Computed values

CaCdSn (P-62m, #189); DFT (LDA); energy of formation: -0.59 eV per atom
MgCdCu2O4 (P4mm); rev-vdW-DF2; energy of formation: -1.10 eV per atom
SrRuO$_{3}$ (Imma, #74); SevenNet-0 (machine-learned potential); energy of formation: -1.80 eV per atom
TiMoRe$_{2}$ (Fm-3m, #225); DFT (PBE); energy of formation: -0.28 eV per atom
Ba$_{2}$AlTaO$_{6}$ (Fm-3m, #225); r2SCAN+rVV10; energy of formation: -3.38 eV per atom
Ga$_{3}$PAsSb (Imm2, #44); SevenNet-0 (machine-learned potential); energy of formation: -0.28 eV per atom
SnS$_{2}$ (I-42d, #122); PET-MAD-S 1.6+D3(BJ) (machine-learned potential); energy of formation: -0.50 eV per atom [measured: SnS2 (P-3m1): formation enthalpy = -40 kcal/mol, or -0.578 eV/atom (298 K)]
CsRbGe2Cl6 (P4/mmm); MACE-MPA-0 (machine-learned potential); energy of formation: -1.43 eV per atom
BaMgFeH$_{6}$ (F-43m, #216); DFT (LDA); energy of formation: -0.44 eV per atom
Cd5Zn3Se8 (Cm); DFT (PBEsol) (remark: doubtful: it includes the strain energy of another functional's geometry); energy of formation: -0.58 eV per atom
DyNbO$_{4}$ (I4$_{1}$/amd, #141); DFT (r2SCAN) (remark: doubtful: it includes the strain energy of another functional's geometry); energy of formation: -3.20 eV per atom
CuGaC$_{2}$O$_{6}$ (R-3, #148); revPBE (remark: doubtful: it includes the strain energy of another functional's geometry); energy of formation: -1.19 eV per atom
RuIrSi$_{2}$ (P2$_{1}$, #4); DFT (PBEsol); energy of formation: -0.64 eV per atom
Nb$_{2}$C (P-3m1, #164); PET-MAD-S 1.6 (machine-learned potential); energy of formation: -0.61 eV per atom [measured: Nb2C (phase not stated): formation enthalpy = -190 kJ/mol (298 K)]
CuAl$_{2}$O$_{4}$ (Fd-3m, #227); DFT (PBEsol); energy of formation: -2.32 eV per atom [measured: formation enthalpy = -1823 kJ/mol, or -2.6984 eV/atom (298 K)]
TaW$_{2}$MoS$_{8}$ (P3m1, #156); DFT (LDA) (remark: doubtful: it includes the strain energy of another functional's geometry); energy of formation: -1.09 eV per atom
Ca$_{2}$ZrTiO$_{6}$ (P4/mmm, #123); DFT (PBEsol); energy of formation: -3.20 eV per atom
Zr3NbTi4Si8 (Pmm2); MACE-MPA-0 (machine-learned potential); energy of formation: -0.52 eV per atom
ScHO2 (P63/mmc); MACE-MPA-0+D3(BJ) (machine-learned potential); energy of formation: -2.79 eV per atom [measured: ScHO2 (orthorhombic): formation enthalpy = -1093.3 kJ/mol (298 K)]
MoVS$_{4}$ (P-3m1, #164); PBE+D3(BJ); energy of formation: -1.01 eV per atom
Ti$_{5}$SnAs$_{6}$ (C2/m, #12); DFT (r2SCAN); energy of formation: -0.75 eV per atom
ZrSiCSn (P3m1, #156); DFT (PBE); energy of formation: 0.54 eV per atom
cubic perovskite BaZrO$_{3}$; SevenNet-0 (machine-learned potential); energy of formation: -3.27 eV per atom [measured: formation enthalpy = -1780 kJ/mol (298 K, Barin's thermochemical tables)]
Mn$_{2}$OS (P2$_{1}$/m, #11); DFT (PBEsol) (remark: doubtful); energy of formation: -0.87 eV per atom